DFT results

compound  space group  system  theory  remark  result  experimental value
FeSc2AlO6  #146  -  DFT-HSE06  -  volume 10 Å³ per atom  -
Mg17Ta8N24  #12  -  DFT-PBEsol  -  magnetic moment 0.0 μB per atom  -
GdAg7ZnSn3Te4Se8  #1  -  DFT-r2SCAN  the magnetic order is undecided  magnetic moment 0.3 μB per atom  -
HgCdNb2O7  Ima2  -  DFT-r2SCAN  -  magnetic moment 0.0 μB per atom  -
Zr2Ge2As  #38  -  DFT-r2SCAN  -  formation energy -0.9 eV per atom  -
LiMgAs  #216  -  r²SCAN+rVV10  -  density 3.03 g/cm³; energy above competing phases -90 meV/atom; cohesive energy 3.05 eV/atom  -
KLaCo3Ge3  #129  -  DFT-PBEsol  -  bulk modulus 28 GPa  -
KBa7Ir4Ta4O24  P-43m  -  DFT-r2SCAN  the magnetic order is undecided  magnetic moment 0.0 μB per atom  -
Ta4AlC3  P63/mmc  -  DFT-r2SCAN  -  shear modulus 159 GPa; Young's modulus 393 GPa  shear modulus = 132 GPa, Young's modulus = 324 GPa (β, 413 MAX phase)
ZnBeS2  #26  -  DFT-r2SCAN  -  density 3.41 g/cm³; energy above competing phases 26 meV/atom; cohesive energy 3.87 eV/atom  -
ZrAl2  Fd-3m  (111) surface  DFT-r2SCAN  -  surface energy 1.6 J/m²  -
NaPt3AgB  P6/mmm  (0001) surface, slab: large  DFT-r2SCAN  -  adsorption energy of H by r2SCAN -0.54 eV; adsorption energy of S by r2SCAN -1.36 eV; adsorption energy of H less that of S by r2SCAN 0.81 eV  -
(110) InV2O5 surface  #63  -  DFT-r2SCAN  -  work function 4.1 eV  -
Zr3Ru2OsB3  #51  -  DFT-r2SCAN  -  bulk modulus 241 GPa  -
La2Pt5B2  P4/mmm  -  DFT-r2SCAN  -  density 13.65 g/cm³; energy above competing phases 197 meV/atom; cohesive energy 6.20 eV/atom; states at Fermi level 0.31 per eV per atom  -
HfGa31Sb32  #215  -  DFT-HSE06  -  computed band gap 0.2 eV  -